Simulation summary

At the TM level, ZnTaN2 (I41/amd, tetragonal) (in the MgTaN2 lattice) shows a density of states N(E) averaged over approximately EF ± 0.2 eV of 0.229 states/eV per atom. According to MACE-MPA-0 (machine-learned potential), Ga3NSb2 (Pmm2, orthorhombic) (remark: doubtful: it relaxed to a cell whose proportions differ from the given one's by over 8%) has a mean atomic volume of 22.7 Å³/atom. According to MS-B86bl, TaVCu6Zn4 (I4/mmm, tetragonal) (strained +3.6% in shear between [110] and [001]) has a density of states N(E) averaged over approximately EF ± 0.4 eV of 0.487 states/eV per atom. At the hybrid DFT (HSE06) level, ZnGeN2 (I-42d) (-1% biaxial strain in the (001) plane) shows a calculated direct gap Eg,dir of 3.096 eV. As measured, unstrained ZnGeN2 (Pna21) has a band gap of 3.2 eV. At the rVV10 level, CuI (Cmme) (remark: without LO-TO splitting) shows an ω_max(Γ) of 233 1/cm. In the lab, CuI (F-43m) shows a highest zone-centre phonon of 126 cm⁻¹ (300 K, inelastic neutron scattering). At the DFT (PBEsol) level, Ti3Ru (Fm-3m, cubic) (remark: without LO-TO splitting) shows an ω_max(Γ) of 235 1/cm. At the rev-vdW-DF2 level, rocksalt lead selenide (under biaxial strain of +1% in the (110) plane) shows a mean atomic volume of 29.7 Å³/atom. Experiment gives unstrained PbSe (Fm-3m) a volume of 28.45 Å³/atom (120 K, diffraction). At the DFT (r2SCAN) level, Fr2AuScBr2Cl4 (I4/mmm, tetragonal) shows a calculated Eg of 2.49 eV. At the DFT (r2SCAN) level, KLuSe2 (P-3m1, trigonal) (under biaxial strain of +2% in the (10-10) plane, other dimensions fixed) shows an average distance from each atom to its closest neighbor of 2.976 Å, a minimum distance from K to its nearest neighbors of 3.383 Å and a maximum first-shell bond length around potassium of 3.397 Å. At the HISS level, Li (lithium metal) (Im-3m, cubic) (+1.2% uniaxial strain parallel to [001]) shows a density of states N(E) averaged over approximately EF ± 0.2 eV of 0.395 states/eV per atom, a mean carrier speed at the Fermi energy of 10.37 10⁵ m/s, an E_strain of -0.103 meV/atom and a σ_uniaxial (tensile > 0) of -0.021 GPa. At the WC level, MoTa2W3 (Cmm2, orthorhombic) shows a density of states N(E) averaged over approximately EF ± 0.2 eV of 0.520 states/eV per atom. According to WC, Ru2AgCu3 (Amm2, orthorhombic) has a density of states N(E) averaged over approximately EF ± 0.2 eV of 1.223 states/eV per atom. At the DFT (PBEsol) level, Mo6PtRh (Pm-3) shows a mean atomic volume of 15.1 Å³/atom. At the PET-MAD-S 1.6 (machine-learned potential) level, VZrTa2Ge2 (I4mm) shows a ΔEf of -0.40 eV per atom. According to r2SCAN+SOC, LaZnGa2Al4 (P4/mmm, tetragonal) has a ΔEf of -0.33 eV per atom. At the hybrid DFT (HSE06) level, GaAl2N3 (Imm2, orthorhombic) (under 10 GPa pressure) shows a calculated Eg of 4.55 eV. As measured, GaAl2N3 (alloy, P63mc) has a band gap of 4.87 eV (film, optical transmittance and reflectance). At the DFT (PBEsol) level, CdSnAsSb (I212121, orthorhombic) shows a calculated Eg of 0.00 eV. At the DFT (r2SCAN) level, SnCSi (Imm2, orthorhombic) (under biaxial strain of +2.4% in the (001) plane) shows an a-axis length of 3.609 Å, a unit cell dimension b of 3.781 Å, a lattice parameter c of 15.48 Å, a volumetric mass density of 4.995 g/cm^3, an average distance from each atom to its closest neighbor of 2.174 Å and a minimum distance from C to its nearest neighbors of 2.049 Å. At the DFT (r2SCAN) level, half-Heusler ZrRhBi (under biaxial strain of -1% in the (001) plane) shows a calculated direct gap Eg,dir of 1.514 eV. At the DFT (LDA) level, Ag2Al5 (C2/m) shows a density of states N(E) averaged over approximately EF ± 0.2 eV of 0.324 states/eV per atom. At the DFT (PBEsol) level, Ta2NbC3 (Immm) shows a room-temperature resistivity of 16.8 μΩ cm. At the MACE-MPA-0+D3(BJ) (machine-learned potential) level, Cs2TlTaSe4 (I-42m, tetragonal) shows a highest phonon frequency at q = 0 for the cell used in the calculation of 262.7 1/cm. At the DFT (LDA) level, InGeSb2 (R-3m) (on the lattice of InSnSb2) shows a density of states N(E) averaged over approximately EF ± 0.2 eV of 0.630 states/eV per atom and a mean carrier speed at the Fermi energy of 9.011 10⁵ m/s. According to PET-OMat-S (machine-learned potential), LaLuZrGa2 (I-4m2) has a bulk modulus K of 59 GPa.